When tetragonal LiPbP (space group P4/nmm) is calculated with PBEsol (remark: without LO-TO splitting), the highest optical phonon frequency at Γ is 337 1/cm. When BeS (space group P42/mnm) is calculated with PBEsol (remark: without LO-TO splitting), the highest optical phonon frequency at Γ is 630 1/cm. When tetragonal Ti₄RhCu₃ (space group P4mm) is calculated with r²SCAN (remark: without LO-TO splitting), the highest optical phonon frequency at Γ is 302 1/cm. We ran PET-OMat-S (machine-learned potential) on monoclinic RbVBr₆ (space group C2/m) (lattice fixed to that of CsVBr₆) (remark: without LO-TO splitting) and found that its highest optical phonon frequency at Γ is 231 1/cm. We ran optB88-vdW on tetragonal indium monobismuthide (InBi) (space group P4/nmm) (remark: without LO-TO splitting) and found that its highest optical phonon frequency at Γ is 111 1/cm. When rhombohedral BeHg₃TeS₃ (space group R3m) (-0.8% [1-100] uniaxial strain) is calculated with MACE-MPA-0 (machine-learned potential) (remark: without LO-TO splitting), the highest optical phonon frequency at Γ is 445 1/cm. We ran r²SCAN on In4P2AsSb (space group P3m1) (remark: without LO-TO splitting) and found that its highest optical phonon frequency at Γ is 320 1/cm. We ran r²SCAN on orthorhombic W₃Mn (space group Cmmm) (remark: without LO-TO splitting) and found that its highest optical phonon frequency at Γ is 253 1/cm. When TiAs2O6Br2 (space group P-3) is calculated with r2SCAN+D3(BJ) (remark: doubtful: the cells may differ in a second way, such as a distortion that only some of them made, so their differences needn't come from the stated change; without LO-TO splitting), the highest optical phonon frequency at Γ is 983 1/cm. We ran PBEsol on tetragonal BSi₂As (space group I-42d) (under biaxial strain of +0.5% in the (100) plane) (remark: without LO-TO splitting) and found that its highest optical phonon frequency at Γ is 736 1/cm. When VMoSi4C6 (space group P3m1) is calculated with PET-OMat-S (machine-learned potential) (remark: without LO-TO splitting), the highest optical phonon frequency at Γ is 799 1/cm. We ran PBEsol on monoclinic K₂Ag₂ThS₄ (space group C2/m) (-1.6% [100] uniaxial strain) (remark: without LO-TO splitting) and found that its highest optical phonon frequency at Γ is 286 1/cm. When NaCuC2 (space group P4/mmm) (-1% biaxial strain in the (110) plane) is calculated with PBEsol (remark: without LO-TO splitting), the highest optical phonon frequency at Γ is 2001 1/cm. We ran HSE06 on ZrPd3Au2 (space group Cmmm) (remark: without LO-TO splitting) and found that its highest optical phonon frequency at Γ is 194 1/cm. We ran r2SCAN+D3(BJ) on ZrSnSSe3 (space group P3m1) (at 2 GPa) (remark: without LO-TO splitting) and found that its highest optical phonon frequency at Γ is 317 1/cm. We ran HISS on hexagonal Ni₃In₂Bi (space group P-6m2) (remark: without LO-TO splitting) and found that its highest optical phonon frequency at Γ is 244 1/cm. When Cu3AsSe4 (space group P-43m) (at 0.5 GPa) is calculated with HSE06 (remark: without LO-TO splitting), the highest optical phonon frequency at Γ is 251 1/cm. When orthorhombic CoCuAu₈ (space group Cmmm) is calculated with PBEsol (remark: not the ground state; without LO-TO splitting), the highest optical phonon frequency at Γ is 209 1/cm. When BeCa2O3 (space group Imm2) is calculated with r²SCAN (remark: without LO-TO splitting), the highest optical phonon frequency at Γ is 626 1/cm. When rhombohedral RbLaIn₂I₆ (space group R3) is calculated with PBEsol (remark: without LO-TO splitting), the highest optical phonon frequency at Γ is 130 1/cm. When tetragonal Sc₃ZrCu₂ (space group P4/mmm) (under biaxial strain of +2.4% in the (001) plane) is calculated with r²SCAN (remark: without LO-TO splitting), the highest optical phonon frequency at Γ is 226 1/cm. When PdRuF6 (space group R-3) (+1% biaxial strain in the (0001) plane) is calculated with SevenNet-0 (machine-learned potential) (remark: without LO-TO splitting), the highest optical phonon frequency at Γ is 502 1/cm. We ran HSE06 on LuPO4 (space group P4/nbm) (remark: without LO-TO splitting) and found that its highest optical phonon frequency at Γ is 1023 1/cm. As measured, LuPO4 (I41/amd) has a highest zone-centre phonon of 1069 cm⁻¹ (single crystal, polarized micro-Raman at room temperature). We ran GFN1-xTB (tight binding) on rock-salt indium monophosphide (space group Fm-3m) (under biaxial strain of -1% in the (110) plane) (remark: without LO-TO splitting) and found that its highest optical phonon frequency at Γ is 259 1/cm. Experimentally, InP (F-43m) has a highest zone-centre phonon of 304 cm⁻¹ (at room temperature, by Raman scattering, on a single crystal). We ran r²SCAN on orthorhombic In₄AlP₃Sb₂ (space group Imm2) (under 2 GPa) (remark: without LO-TO splitting) and found that its highest optical phonon frequency at Γ is 375 1/cm. When orthorhombic WRh₂ (space group Cmcm) is calculated with SevenNet-0 (machine-learned potential) (remark: without LO-TO splitting), the highest optical phonon frequency at Γ is 202 1/cm. When YWN3 (space group Pm) is calculated with PET-OMat-S (machine-learned potential) (remark: without LO-TO splitting), the highest optical phonon frequency at Γ is 904 1/cm. We ran HSE06 on rhombohedral CdAlSbSe (space group R3m) (under biaxial strain of -1% in the (0001) plane) (remark: without LO-TO splitting) and found that its highest optical phonon frequency at Γ is 346 1/cm. We ran PET-OMat-S (machine-learned potential) on orthorhombic TiAgZnGa (space group Pmmm) (remark: without LO-TO splitting) and found that its highest optical phonon frequency at Γ is 239 1/cm. When tetragonal Fe₂AlSi (space group P4/mmm) (under biaxial strain of -2.4% in the (100) plane) is calculated with r²SCAN (remark: without LO-TO splitting), the highest optical phonon frequency at Γ is 431 1/cm. We ran PBEsol on Zn2Cd4SeTe5 (space group P3m1) (remark: without LO-TO splitting) and found that its highest optical phonon frequency at Γ is 215 1/cm. We ran SevenNet-0 (machine-learned potential) on orthorhombic Cu₂HgSnSe₂Te₂ (space group Fmm2) (-0.5% [010] uniaxial strain) (remark: without LO-TO splitting) and found that its highest optical phonon frequency at Γ is 179 1/cm.